[DFT (PBEsol)] Mn6SSe2Te3 [Pm], in the Mg6SSe2Te3 lattice: DOS within ~0.4 eV of E_F = 0.517 states/eV per atom, degree of spin polarisation around E_F = -68.05 %, highest spin moment of any atom = 4.460 μ_B
[rev-vdW-DF2] Pd9InSb2 [P-3m1]: DOS within ~0.4 eV of E_F = 0.397 states/eV per atom
[rVV10] TiMo3S2Se6 [P3m1]: DOS within ~0.4 eV of E_F = 0.171 states/eV per atom
[vdW-DF3-opt2] HfNiGe [Pnma]: DOS within ~0.4 eV of E_F = 0.394 states/eV per atom
[r²SCAN+D3(BJ)-ATM] Ge3Si2C [Imm2]: DOS within ~0.4 eV of E_F = 0.043 states/eV per atom
[DFT-LDA] Al3SbTe2 [C2/m]: DOS within ~0.4 eV of E_F = 0.288 states/eV per atom
[rSCAN] FePd3 [R-3m]: DOS within ~0.4 eV of E_F = 0.768 states/eV per atom, degree of spin polarisation around E_F = -48.75 %, highest spin moment of any atom = 3.503 μ_B; vs experimental value: FePd3 (ordered AuCu3 type, Pm-3m): ordered moment = 2.73 μB (for Fe)
[r2SCAN meta-GGA] TaAsO [P2_1/c]: DOS within ~0.4 eV of E_F = 0.334 states/eV per atom
[PBEsol+SOC] SnGeSi4 [P3m1], +1.6% uniaxial strain along [0001], other dimensions held: DOS within ~0.4 eV of E_F = 0.112 states/eV per atom
[HSE06 hybrid DFT] magnetite (triiron tetraoxide) [Fd-3m]: DOS within ~0.4 eV of E_F = 0.227 states/eV per atom, degree of spin polarisation around E_F = -100 %, highest spin moment of any atom = 4.016 μ_B; vs experimental value: ordered moment = 3.82 μB (single crystal, for Fe, 298 K, A (tetrahedral) site, 1.2% Ti, room temperature uncertain)
[DFT-LDA] mercuric peroxide (HgO2) [Pa-3], at 15 gigapascals: DOS within ~0.4 eV of E_F = 0.231 states/eV per atom
[optPBE-vdW] YPdCdGe2 [F222]: DOS within ~0.4 eV of E_F = 0.291 states/eV per atom